First-principles data

Q: What does DFT (PBE) give for La2Mn7As4 (space group Pmn21)?
A: The maximum atom-resolved spin moment is 2.940 Bohr magnetons.

Task: estimate the DFT (PBEsol) result for ScPb2BiO6 (space group Amm2) (on the lattice of ScPb2TaO6) (remark: doubtful: the gap is so narrow that the bands may be crossed or inverted).
Answer: calculated band gap E_g 0.1 eV

Measurements on unstrained Cr2Te3 (P-31c) find a net moment of 0.8 μB/atom (from magnetisation measurements).
Q: What does DFT (PBEsol) give for dichromium tritelluride (Cr2Te3) (space group R-3) (+1% biaxial strain in the (11-20) plane, other dimensions held)?
A: The magnetic moment is 1.2 μB/atom.

Q: What does DFT (PBEsol) give for Ta4Nb3C7 (space group R-3m) (-3% biaxial strain in the (0001) plane)?
A: The perpendicular strain ε_⊥ along the (0001) normal is 2.322 %.